First-principles data

crystal	symmetry	case	method	remark	highest optical phonon frequency at Γ [cm⁻¹]	experiment
Ag3PS4	P-43m	+1.5% biaxial strain in the (111) plane	r²SCAN	without LO-TO splitting	475	-
Ba2Ca2OP2	I4/mmm, no. 139	-	MACE-MPA-0 (machine-learned potential)	without LO-TO splitting	358	-
AgAlSn	F-43m	-	r²SCAN	without LO-TO splitting	169	-
CdCu2SeSnTe3	Cm, no. 8	-	MACE-MPA-0 (machine-learned potential)	without LO-TO splitting	186	-
AgTi3	Pm-3n, no. 223	(001)-plane biaxial strain: -2%	EAM (force field)	without LO-TO splitting	408	-
ordered AgBa0.5Sr0.5Sb	P-4m2, no. 115	-	r²SCAN	without LO-TO splitting	155	-
Cs3KAg2P2	Pm	-	r2SCAN+D3(BJ)-ATM	without LO-TO splitting	290	-
alpha-copper gallium oxide	-	-	LDA	without LO-TO splitting	732	highest zone-centre phonon = 729 cm⁻¹ (rhombohedral delafossite, Raman spectroscopy)
AlB2-type zirconium diboride	-	+4.5% shear deformation between [11-20] and [1-100]	MACE-MPA-0 (machine-learned potential)	without LO-TO splitting	772	-
C4Si3Ta	R3m, no. 160	-	PBEsol	without LO-TO splitting	825	-
YAgS2	P-3m1	-	r²SCAN	without LO-TO splitting	280	-
α-diplatinum silicide	-	+3.6% shear deformation between [110] and [001]	MACE-MPA-0 (machine-learned potential)	doubtful; without LO-TO splitting	323	-
Ag2AuHf	I4/mmm, no. 139	-	HSE06	without LO-TO splitting	162	-
CTaTi	Pmmn, no. 59	-	PBEsol	without LO-TO splitting	673	-
SbTaTi	I4/mmm, no. 139	+1.8% shear deformation between [001] and [110]	r²SCAN	without LO-TO splitting	246	-
MgCN2 (magnesium cyanamide)	I-42d, no. 122	-	r²SCAN	without LO-TO splitting	2123	-
As4OsSi4	P1, no. 1	in the OsSi4P4 lattice	PBEsol	without LO-TO splitting	518	-
ordered SnSi1.5Ge0.5C2	R3m, no. 160	under 4.5 GPa pressure	PET-OMAD-S (machine-learned potential)	without LO-TO splitting	840	-
BiFTe	P6_3mc, no. 186	(0001)-plane biaxial strain: +2%	PET-MAD-S 1.6 (machine-learned potential)	without LO-TO splitting	204	-
TiAgF6	P-1	-	HSE06	without LO-TO splitting	657	-
F6KRhSr	P312, no. 149	-	PET-MAD-S 1.6 (machine-learned potential)	without LO-TO splitting	517	-
BaO8P2Si	C2/m, no. 12	-	r²SCAN	without LO-TO splitting	1215	-
Al2Ga2N3P	Cmm2, no. 35	-	r²SCAN	without LO-TO splitting	612	-
BiBr6CsLi2	R-3, no. 148	(10-10)-plane biaxial strain: +1%	r²SCAN	without LO-TO splitting	244	-
Sc2AuIn	P4/mmm	at 0.5 GPa	PET-OMat-S (machine-learned potential)	without LO-TO splitting	219	-
cubic manganese hexafluorozirconate	Fm-3m, no. 225	(001)-plane biaxial strain: -0.5%	PBE0	without LO-TO splitting	651	-
Ca2P2SSr2	I4/mmm, no. 139	-	r²SCAN	without LO-TO splitting	466	-
GaI (gallium monoiodide)	C2/m, no. 12	-	PET-OMAD-S+D3(BJ) (machine-learned potential)	without LO-TO splitting	328	-
InNiSn	Ima2, no. 46	-	PBEsol	without LO-TO splitting	201	-
AsGePZn	R3m, no. 160	-	PET-OMat-S (machine-learned potential)	without LO-TO splitting	356	-
IrRbS2	R3m, no. 160	-	r²SCAN	without LO-TO splitting	347	-
SrMgTiPt2	I-4m2	-	r²SCAN	without LO-TO splitting	314	-